Simulation summary

Compound, Space group, Theory, Result, lab value
trigonal CaNi2PdZn2, "P-3m1, trigonal", LDA, density of states N(E) averaged over approximately EF ± 0.2 eV 0.432 states/eV per atom, -
damiaoite (PtIn2), -, BLYP, atomic volume 24.2 Å³ per atom, volume 21.48 Å³/atom (diffraction)
cubic ordered Mg1.75Zn0.25Si, "P-43m, cubic", HSE06, polycrystalline shear modulus in the Voigt-Reuss-Hill approximation 46.89 GPa; Young's modulus E in the Hill approximation 111.3 GPa; elastic stiffness c11 125.3 GPa; elastic stiffness c12 26.33 GPa; elastic stiffness c44 45.22 GPa; Voigt-Reuss-Hill Poisson ratio ν_VRH 0.187, -
orthorhombic RbNa2H3, "Immm, orthorhombic", LDA, E_f -0.28 eV per atom, -